compound & space group & system & experimental value & theory & volume [Å3/atom] \\
\hline
ordered Ga$_{0.5}$Al$_{0.5}$P$_{0.5}$As$_{0.5}$ & Pmm2 & pressurized to 1.5 GPa & - & LDA & 21 \\
TaNi3 & Pmmn & - & volume 12.22 Å³/atom (diffraction) & HISS & 12 \\
NbMo$_2$Ru$_3$ & P-6m2 & - & - & GGA-PBEsol & 15 \\
2H-Si$_{0.5}$Ge$_{0.5}$ & - & - & - & GGA-PBEsol & 21 \\
CoPtNi$_2$Si$_4$ & I4mm & +2.4% equibiaxial strain in (001) & - & HISS & 12 \\
HgSnS & Cmcm & pressurized to 1 GPa & - & r2SCAN+rVV10 & 26 \\
MgGe2 & R-3m & - & - & MS-B86bl & 21 \\
PbLaZnNbO$_6$ & R3 & - & - & GGA-PBEsol & 13 \\